Computed values

According to PET-OMATPES (a learned potential that was trained on r2SCAN), at its own relaxed structure and not DFT's, alpha-InCl has an E_f of -0.97 eV atom⁻¹. In the lab, InCl (P213) shows a formation enthalpy of -186 kJ/mol (298 K). At the revPBE level, Ce7Ni3 in P63mc shows a bulk modulus K of 40 GPa. When Ce7Ni3 (P63mc) is measured, the bulk modulus is 24.6 GPa (298 K, isothermal). At the BLYP level, spinel LiTi2O4 in Fd-3m shows a magnetic moment of 0.00 μB/atom. At the rVV10 level, AuCu3-type LuPt3 shows an E_f of -1.04 eV atom⁻¹. According to optB88-vdW, rock-salt KBr has a Γ-point TO mode frequency of 122 cm^-1. In experiments on KBr (Fm-3m), the zone-centre TO phonon is 113 cm⁻¹ (infrared reflectivity oscillator fit). At the vdW-DF-cx level, Pb2V2O5(SeO3)2 in P-1, #2 shows an E_f of -1.63 eV atom⁻¹. According to SCAN, 9R-BaRuO3 has a Ru spin moment of 0.86 μ_B. At the PBE0 level, rock-salt AgF in Fm-3m, #225 shows a calculated Eg (direct) of 3.81 eV. In experiments on AgF (Fm-3m), the smallest direct gap is 4.63 eV (single crystal, direct transition at zone centre). According to PBE+D3, FeB-type YPt in Pnma, #62 has a V/N of 21.5 Å^3/atom. According to revPBE, calcite-type MgCO3 has a high-frequency dielectric constant of 2.72. At the optB86b-vdW level, 2-MnP4 in P-1 shows a calculated Eg (direct) of 0.60 eV. As measured, MnP4 (monoclinic 8-layer (8L), C2/c) has a band gap of 0.28 eV (single crystal, thermal gap, twice the resistivity activation energy, resistivity vs temperature). At the rVV10 level, olivine-type LiNiPO4 shows a V/N of 10.1 Å^3/atom. As measured, LiNiPO4 (Pnma) has a volume of 9.81 Å³/atom (diffraction). According to DFT-r2SCAN, orthorhombic BaI2 in Pnma, #62 has a cell length a of 8.978 Å and a lattice parameter b of 5.362 Å. Experiment gives it a = 8.922, b = 5.304, c = 10.695 Å (diffraction, on the paper's own axes). At the r2SCAN+rVV10 level, CaZn2N2 in P-3m1, #164 shows a V/N of 12.1 Å^3/atom. According to revPBE+D3, tremolite (Ca2Mg5Si8O22(OH)2) has a cell length a of 9.840 Å, a lattice parameter b of 18.080 Å, a unit-cell edge length c of 5.287 Å and a lattice angle β of 104.98 °. At the DFT-r2SCAN level, BaTe4O9 in C2/c (on the r2SCAN+D4 structure) (remark: of the electrons alone, at long wavelengths) shows a refractive index n of 2.04 and a birefringence δ of 0.179. At the PBE0 level, Hg3AsS4Cl in P63mc, #186 (on the r2SCAN structure) shows a calculated Eg (direct) of 3.41 eV. According to PBE+D3, KCu4AsS4 in P21, #4 has a V/N of 18.7 Å^3/atom. Experiment gives KCu4AsS4 (P21) a volume of 19.65 Å³/atom (293 K, diffraction). At the HSEsol level, B2 CuZn shows a bulk modulus K of 128 GPa. Measurements on it find a bulk modulus of 116.2 GPa (from measured elastic constants). At the G₀W₀@r2SCAN level, K2Au2SnS4 in P-1, #2 (on the r2SCAN+rVV10 structure) shows a calculated Eg of 3.21 eV. In the lab, it shows a band gap of 2.75 eV (triclinic). According to r2SCAN+D3, rock-salt SrO has a calculated Eg (direct) of 3.87 eV. In experiments on it, the smallest direct gap is 5.79 eV (at X, at an unstated temperature, by optical measurements, on a single crystal). According to PBEsol with ACBN0's U's, Ag8SnSe6 in Pmn21, #31 (on the r2SCAN structure) (remark: it relaxed far from the starting structure) has a calculated Eg of 0.59 eV. Experiment gives it a band gap of 0.82 eV. According to rev-vdW-DF2, RuSe2 in Pa-3, #205 has a cell length a of 5.978 Å. In the lab, RuSe2 (Pa-3) shows a = 5.93 Å (C2 (pyrite type), diffraction). According to DFT-r2SCAN, Tl3TaS4 in I-43m, #217 has a calculated Eg (direct) of 2.96 eV. In experiments on it, the band gap is 2.6 eV. At the RPBE level, K3B6O10Cl in R3m, #160 shows a calculated Eg (direct) of 5.52 eV. According to DFT-HSE06, shandite-type Co3Sn2S2 has a V/N of 16.4 Å^3/atom. In experiments on it, the volume is 15.54 Å³/atom (diffraction). According to r2SCAN+rVV10, SrFe2As2 in I4/mmm, #139 (remark: without LO-TO splitting) has a highest Γ-point phonon frequency of 262 cm^-1. As measured, it has a highest zone-centre phonon of 264 cm⁻¹ (tetragonal ThCr2Si2 type, 300 K, polarized Raman scattering). At the RPBE level, Mn4Nb2O9 in P-3c1 shows a V/N of 12.1 Å^3/atom. Measurements on Mn4Nb2O9 (P-3c1) find a volume of 11.77 Å³/atom (diffraction). According to rev-vdW-DF2, beta-SiC has a calculated Eg (direct) of 4.57 eV. As measured, it has a smallest direct gap of 6.0 eV (cubic, 300 K). According to r2SCAN0, BaCoF4 in Cmc21, #36 has an E_f of -3.59 eV atom⁻¹. According to vdW-DF2, stannite-type Cu2CoSnS4 has a cell length a of 5.586 Å and a unit-cell edge length c of 11.112 Å. In the lab, it shows a = 5.402 Å (tetragonal). According to HSE06, changed by as much as spin-orbit coupling changes the semilocal one, LiIO3 in P63 (on the r2SCAN structure) has a calculated Eg of 5.17 eV. In the lab, it shows a band gap of 4.43 eV (experimental indirect gap at room temperature).